DFT results

## Mg<sub>2</sub>Cu<sub>3</sub>S<sub>4</sub>Te in R3m, +3% [0001] uniaxial strain
DFT (PBEsol) results
calculated band gap: 0.00 eV

## B2 RhHf
DFT (PBEsol) results
remark: without LO-TO splitting
maximum zone-center phonon frequency (no LO-TO splitting): 148 cm-1

## dimagnesium titanate (Mg<sub>2</sub>TiO<sub>4</sub>) in Imma
SevenNet-l3i5 (machine-learned potential) results
remark: without LO-TO splitting
maximum zone-center phonon frequency (no LO-TO splitting): 776 cm-1
measured: Mg2TiO4 (alloy, Fd-3m): highest zone-centre phonon = 728 cm⁻¹ (Raman spectroscopy)

## Hf8CoRhZn2 in I4/mmm
MACE-MPA-0 (machine-learned potential) results
compression modulus: 127 GPa

## In7PAs6 in R3m, at 6 GPa
HISS+SOC results
mean atomic volume: 25.4 Å³/atom

## Al<sub>2</sub>NP in Pmc2<sub>1</sub>, -2% isotropic strain within the (010) plane
PET-OMat-S (machine-learned potential) results
mean phonon thermal conductivity κ<sub>ph</sub> at a temperature of 300 K: 48.54 W/(m K)
Tr(κ<sub>L</sub>)/3 at 300 K with zero isotopic mass variance: 48.55 W/(m K)

## CaAu<sub>2</sub>Se<sub>2</sub> in P-3m1
DFT (LDA) results
wavenumber of the lowest-lying optical phonon at the Brillouin zone centre (negative if imaginary): -64.03 cm-1

## ScNi2Al in P63/mmc
DFT (PBEsol) results
electron-phonon resistivity at 300 K: 22.5 μΩ-cm

## TiV<sub>2</sub>Mo in F-43m
DFT (r2SCAN) results
remark: doubtful
electron-phonon coupling strength λ: 1.877
conduction-electron mean free path at 300 K: 1.105 nm

## Cs<sub>3</sub>AgO in P6<sub>3</sub>/mmc
r2SCAN+D4 results
direction-averaged optical dielectric constant: 4.827
mean long-wavelength refractive index: 2.197

## sodium bromide (NaBr) in P4<sub>2</sub>/mnm
sX-LDA results
calculated lowest direct band-gap energy E<sub>dir</sub>: 4.784 eV
measured: NaBr (Fm-3m): band gap = 7.1 eV

## TaWRu<sub>4</sub>Rh<sub>2</sub> in P4/mmm
DFT (r2SCAN) results
density of states N(E) averaged over approximately E<sub>F</sub> ± 0.2 eV: 0.798 states/eV per atom